1. ZrPtSe2Te2 (Cm): r2SCAN+D3(BJ) mean atomic volume 26.0 Å^3/atom
2. W2NiP3 (C2/m): r2SCAN+SOC mean atomic volume 14.0 Å^3/atom
3. tetragonal ordered Mg0.2Hg0.8Se (I-4m2): DFT (PBEsol) mean atomic volume 28.4 Å^3/atom
4. RbSc5Te4Se4 (Cm): r2SCAN meta-GGA mean atomic volume 29.1 Å^3/atom
5. orthorhombic ordered InGa3As0.5P0.5Bi3 (Imm2): DFT (PBEsol) mean atomic volume 30.3 Å^3/atom
6. rhombohedral Br1 H1 Hf1 Te1 (R3m): rev-vdW-DF2 mean atomic volume 20.6 Å^3/atom
7. orthorhombic ordered ZrTe0.5Se0.5 (Pmc21): SevenNet-0 (machine-learned potential) mean atomic volume 23.4 Å^3/atom
8. cubic Al8 Pt3 Ru5 (Pm-3m): r2SCAN meta-GGA mean atomic volume 13.4 Å^3/atom
9. trigonal Ag4 Cu1 In1 (P3m1): MACE-MPA-0 (machine-learned potential) mean atomic volume 18.2 Å^3/atom
10. rock-salt erbium monosulfide: DFT (PBEsol) (remark: not the ground state) mean atomic volume 20.4 Å^3/atom; vs lab value: volume = 20.15 Å³/atom (diffraction)
11. tetragonal Ca1 Cl4 Cu1 (I4/mcm): PET-OMat-S (machine-learned potential) mean atomic volume 23.3 Å^3/atom
12. orthorhombic Ir1 O8 Ru1 Sr4 (Cmmm): MACE-MPA-0 (machine-learned potential) mean atomic volume 14.2 Å^3/atom
13. CoPt3 (P4/mmm): PET-OMat-S (machine-learned potential) mean atomic volume 14.5 Å^3/atom; vs lab value: CoPt3 (Pm-3m): volume = 14.06 Å³/atom (diffraction)
14. orthorhombic Cu5 Sc6 Zn1 (Cmmm): DFT (PBEsol) mean atomic volume 16.8 Å^3/atom
15. tetragonal Al2 Ni1 Pd11 Ta2 (I4/mmm): DFT (PBEsol) mean atomic volume 14.4 Å^3/atom
16. monoclinic Ca2 Co1 Mg1 Rh1 (C2/c): HISS (remark: doubtful) mean atomic volume 22.7 Å^3/atom
17. hexagonal In1 Pt1 Th1 (P-62m): r2SCAN meta-GGA mean atomic volume 23.3 Å^3/atom
18. MgZnPt6 (Fm-3m): OFR2 mean atomic volume 14.8 Å^3/atom
19. monoclinic Ba2 Ga1 In1 O5 (Cm): DFT (PBEsol) mean atomic volume 15.9 Å^3/atom
20. orthorhombic ordered SrBa0.5Ca1.5NSb (Fmmm): DFT (PBEsol) mean atomic volume 25.5 Å^3/atom
21. tetragonal ordered Ba2.5Sr0.5LaIn4 (I4/mmm): SevenNet-0 (machine-learned potential) mean atomic volume 36.0 Å^3/atom
22. monoclinic Bi1 Ca1 Cl1 O2 (P21/m): MACE-MPA-0 (machine-learned potential) mean atomic volume 20.5 Å^3/atom
23. tetragonal ordered Ba0.5Sr0.5TiO3 (P4mm): r2SCAN+rVV10 mean atomic volume 12.3 Å^3/atom
24. monoclinic ordered ScAl0.5In0.5Se3 (Cm): HSE06+D3 (remark: doubtful: this method may have relaxed the cell to another structure than the given one) mean atomic volume 24.6 Å^3/atom